Simulation summary

Hg2Zn3S2Te3 (R3m, rhombohedral) / PET-OMat-S (machine-learned potential) (remark: without LO-TO splitting) / top zone-centre optical mode: 299 cm^-1
Cu2SnSiO6 (Pmm2, orthorhombic), at the lattice parameters of Cu2SnGeO6 / HSE06+D3(BJ) (remark: without LO-TO splitting) / top zone-centre optical mode: 983 cm^-1
Al5As4Sb (I-4, tetragonal), uniaxial [001] strain of -0.8% / DFT-PBEsol (remark: without LO-TO splitting) / top zone-centre optical mode: 349 cm^-1
CaY2SnO6 (R3, rhombohedral) / DFT-PBEsol (remark: without LO-TO splitting) / top zone-centre optical mode: 584 cm^-1
SrLa2Se4 (Fd-3m, cubic) / DFT-r2SCAN (remark: without LO-TO splitting) / top zone-centre optical mode: 183 cm^-1
TiPtCu (P4/nmm, tetragonal) / DFT-PBEsol (remark: without LO-TO splitting) / top zone-centre optical mode: 287 cm^-1
HfNb2C3 (P-3m1) / DFT-r2SCAN (remark: without LO-TO splitting) / top zone-centre optical mode: 677 cm^-1
Ga (Cmcm, orthorhombic), external pressure of 6 GPa / DFT-r2SCAN (remark: without LO-TO splitting) / top zone-centre optical mode: 220 cm^-1; vs experimental value: Ga (Cmce) at ambient pressure: highest zone-centre phonon 246 cm⁻¹ (Raman scattering)
HfCuSi2 (P4/nmm, tetragonal), under biaxial strain of +1.2% in the (001) plane / DFT-PBEsol (remark: without LO-TO splitting) / top zone-centre optical mode: 355 cm^-1
Sr2Sc2O5 (C2/m, monoclinic), external pressure of 10 GPa / DFT-r2SCAN (remark: without LO-TO splitting) / top zone-centre optical mode: 626 cm^-1
In3Al2Sb2As3 (R3m), +2% uniaxial strain along [1-100] / DFT-r2SCAN (remark: without LO-TO splitting) / top zone-centre optical mode: 356 cm^-1
Zr2Ta2CN (P2/m) / SevenNet-0 (machine-learned potential) (remark: without LO-TO splitting) / top zone-centre optical mode: 627 cm^-1
AgInTe2 (R3m, rhombohedral) / DFT-PBEsol (remark: without LO-TO splitting) / top zone-centre optical mode: 179 cm^-1; vs experimental value: AgInTe2 (I-42d): highest zone-centre phonon 168 cm⁻¹ (far-infrared reflectivity)
LaAlSi (P-6m2, hexagonal), at the lattice parameters of LaAlGe / DFT (LDA) (remark: without LO-TO splitting) / top zone-centre optical mode: 405 cm^-1; vs experimental value: unstrained LaAlSi (body-centered tetragonal, LaPtGe-type, I41md): highest zone-centre phonon 422 cm⁻¹ (single crystal, 300 K, polarized Raman spectroscopy)
TaVIr6Al4 (I4/mmm, tetragonal), uniaxial [001] strain of -1.2% / DFT-r2SCAN (remark: without LO-TO splitting) / top zone-centre optical mode: 412 cm^-1
LaScCN2O2 (P3m1) / DFT-r2SCAN (remark: without LO-TO splitting) / top zone-centre optical mode: 2142 cm^-1
SrGaP (P4/nmm, tetragonal), at the lattice parameters of SrSnP / DFT-HSE06 (remark: without LO-TO splitting) / top zone-centre optical mode: 382 cm^-1
AgCuCdSnSe4 (I-4) / DFT-r2SCAN (remark: without LO-TO splitting) / top zone-centre optical mode: 224 cm^-1
SiC (P3m1, trigonal), +3% (11-20) biaxial strain, out-of-plane dimension fixed / GFN1-xTB (tight binding) (remark: without LO-TO splitting) / top zone-centre optical mode: 695 cm^-1; vs experimental value: unstrained SiC (3-layer polytype, F-43m): highest zone-centre phonon 795 cm⁻¹ (Raman)
CdMg3O4 (P-4m2) / DFT-PBEsol (remark: without LO-TO splitting) / top zone-centre optical mode: 612 cm^-1
K2Ca2SbBi (P4mm) / DFT-PBEsol (remark: without LO-TO splitting) / top zone-centre optical mode: 197 cm^-1
CaZnSn (F-43m, cubic) / DFT-PBEsol (remark: without LO-TO splitting) / top zone-centre optical mode: 207 cm^-1
NaIn3P2Te2 (P-4m2, tetragonal) / DFT-r2SCAN (remark: without LO-TO splitting) / top zone-centre optical mode: 309 cm^-1
Zn2SnGeP4 (I-4, tetragonal), [100]–[001] shear strain: +2.4% / DFT-PBEsol (remark: without LO-TO splitting) / top zone-centre optical mode: 368 cm^-1